Computed values

compound	symmetry	case	functional	remark	result	observed
tetragonal Li₂AuH₅	I4mm	-	r2SCAN	-	energy of formation -0.15 eV per atom	-
tetragonal CuTa₂Sb₃	P4̄m2	-	LAK	-	volume 20.4 Å³ per atom	-
hexagonal Zr₃Ti₃Al₂Si	P6̄2m	-	r2SCAN	-	volume 18.7 Å³ per atom	-
monoclinic ordered MgBr₀.₅I₁.₅	Pm	-	HLE17	-	mean electron mass 0.75 electron masses	-
orthorhombic Mg₂Cu₂Al	Immm	-	MACE-MPA-0 (machine-learned potential)	without LO-TO splitting	top optical phonon 331 cm⁻¹	-
tetragonal CuIn₃Sb₂Te₂	P4̄m2	-	HSE06	-	energy of formation -0.32 eV per atom	-
orthorhombic BaMnSnSb	Cmcm	-	HISS	-	net moment 1.16 μB per atom	-
trigonal CaScCu₂Ga₂	P3̄m1	-	PBEsol	-	resistivity times mean free path, ρλ (in the basal plane) 13.90 10⁻¹⁶ Ω m²; resistivity times mean free path, ρλ (along c) 17.34 10⁻¹⁶ Ω m²; Poisson's ratio (Hill average) 0.231; longitudinal speed of sound in a polycrystal 5.003 km/s; transverse speed of sound in a polycrystal 2.958 km/s; elastic Debye temperature 372.3 K	-
MgBePb2As4	I-4	-	r2SCAN	-	lowest optical phonon at the zone centre (negative if imaginary) 52.52 cm⁻¹	-
SrCu4In	F-43m	on the lattice of CaCu4In	HSE06	-	density of states within about 0.2 eV of the Fermi level 0.332 states/eV per atom	-
cubic LiHfIrSn	F4̄3m	-	PET-OMat-S (machine-learned potential)	-	longitudinal speed of sound in a polycrystal 4.449 km/s; transverse speed of sound in a polycrystal 2.450 km/s; elastic Debye temperature 317.2 K	-
rhombohedral ordered Mg₀.₂₅Hg₀.₂₅Zn₀.₅S	R3m	+2.4% equibiaxial strain in (0001), other strain components zero	HSE06	-	computed smallest direct gap 1.860 eV; energy relative to the unstrained cell 11.31 meV/atom; mean in-plane stress, positive in tension 3.255 GPa	-
tetragonal MgCoB	P4/nmm	-	PBEsol	-	computed band gap 0.00 eV	-
LiNbO3-type ZnGeO3	R3c	-1% uniaxial strain along [11-20]	PBEsol	-	volume 9.5 Å³ per atom	-
rhombohedral LaZnPO	R3̄m	-4.5% uniaxial deformation along [112̄0], cell otherwise fixed	r2SCAN	-	computed smallest direct gap 1.470 eV	unstrained LaZnPO (P4/nmm): band gap 1.5 eV (approximate)
orthorhombic Cs₂AgAuTiS₄	C222	pressure: 1.5 GPa	r2SCAN	-	longest distance from Ag to its first shell of neighbours 2.541 Å; change in volume -4.603 %	-
Ta5V	P4/mmm	+1.5% uniaxial strain along [110]	PBEsol	-	volume 17.0 Å³ per atom	-
rhombohedral KMg₂BO₃Cl₂	R32	-	PBEsol	-	volume 21.3 Å³ per atom	-
t-lanthanum orthoniobate	-	uniaxial strain ∥ [001]: -3%	SOGGA	-	computed band gap 4.02 eV	LaNbO4 (C2/c): optical gap 4.35 eV (from a fit that allows for excitons, at an unstated temperature, by diffuse reflectance, on a powder)
Sc2S2Se	R-3m	-	r2SCAN+D3(BJ)	-	energy of formation -2.13 eV per atom	-
monoclinic MgSbO₂F	P2₁/m	uniaxial strain ∥ [001]: +2%	rVV10	-	lowest optical phonon at the zone centre (negative if imaginary) 87.25 cm⁻¹	-
FeAlF5	Immm	-	PBEsol	-	lowest optical phonon at the zone centre (negative if imaginary) 39.40 cm⁻¹	-
CdZn6S7	R3m	+3.6% shear strain between [11-20] and [0001]	Stillinger-Weber (force field)	-	lowest optical phonon at the zone centre (negative if imaginary) 31.82 cm⁻¹	-
tetragonal ordered AuIn₀.₅Al₁.₅	P4̄m2	-	MACE-MPA-0 (machine-learned potential)	-	volume 20.1 Å³ per atom	-
trigonal Tl₂PbCl₆	P3̄m1	-	HSE06	-	computed band gap 2.66 eV	-
rock-salt strontium monosulfide	Fm3̄m	+1.6% uniaxial deformation along [111], cell otherwise fixed	DD-r2SCANH	-	computed band gap 4.17 eV	unstrained SrS (rock salt, Fm-3m): band gap 4.3 eV (indirect)
cubic LiNbOsGe	F4̄3m	-	SCAN	-	volume 14.0 Å³ per atom	-
cubic ScCu₄Cd	F4̄3m	-	r2SCAN	-	density 7.997 g/cm³; mean distance to the nearest neighbour 2.611 Å; lattice constant a 6.992 Å; mean distance from the Cd site to its 16 nearest neighbours 2.931 Å	-
Na2RhO2F	P-3m1	-	PBEsol	-	shear modulus (Hill average) 58.49 GPa; Young's modulus (Hill average) 146.9 GPa; elastic constant C11 216.4 GPa; elastic constant C12 66.64 GPa; elastic constant C13 55.73 GPa	-
trigonal ordered HfS₀.₅Se₀.₅Te	P3m1	-	LDA	-	density of states within about 0.4 eV of the Fermi level 0.259 states/eV per atom	-
Cu2CoSnS4	I-42m	-	r2SCAN+rVV10	not the ground state	volume 19.1 Å³ per atom	volume 19.63 Å³/atom (diffraction)
orthorhombic yttrium monocarbide	Cmcm	using the YB cell parameters	HSE06	without LO-TO splitting	top optical phonon 486 cm⁻¹	-